Ge₃Hf₃N₈ (space group Pm) / PBE0@PBE / theoretical lowest direct band-gap energy E_dir 3.289 eV
Hg₃SSe₂ (space group I4̄m2), at the lattice parameters of Cd₃SSe₂ / PBE0 (remark: doubtful: the run may have ended in a false, metastable or unconverged electronic or spin state) / theoretical lowest direct band-gap energy E_dir 0.289 eV
ε-iron monosilicide, (111)-plane biaxial strain: +1% / PBE0 / theoretical lowest direct band-gap energy E_dir 2.285 eV [observed: unstrained FeSi (cubic FeSi (B20), P213): smallest direct gap = 0.07 eV (single crystal, 7 K, spectroscopic ellipsometry)]
NaSrIn₃P₄ (sodium strontium indium phosphide) (space group P4̄3m) / RPBE+D3 / theoretical lowest direct band-gap energy E_dir 0.416 eV